Computed values

compound & space group & experimental value & method & atomic volume [Å3/atom] \\
\hline
Ag16Cu8IrP7Se32 & P1 & - & DFT-r2SCAN & 23.0 \\
Cs10As2S8BrCl3 & Cm & - & HSEsol & 39.3 \\
zinc-blende InAs & F-43m & volume 27.79 Å³/atom (diffraction) & DFT-r2SCAN & 28.5 \\
Zn$_8$Ag$_5$ & I-43m, #217 & volume 15.62 Å³/atom (diffraction) & DFT-PBEsol & 15.1 \\
Co3ZnN & Pm-3m & - & DFT-r2SCAN & 10.3 \\
Fe6Ga2Al & P-3m1 & - & DFT-r2SCAN & 12.4 \\
monoclinic gallium(III) sulfide & - & volume 21.34 Å³/atom (294 K, diffraction) & DFT-HSE06 & 22.3 \\
Au$_2$Dy$_5$Sb & I4/mcm, #140 & - & DFT-r2SCAN & 26.1 \\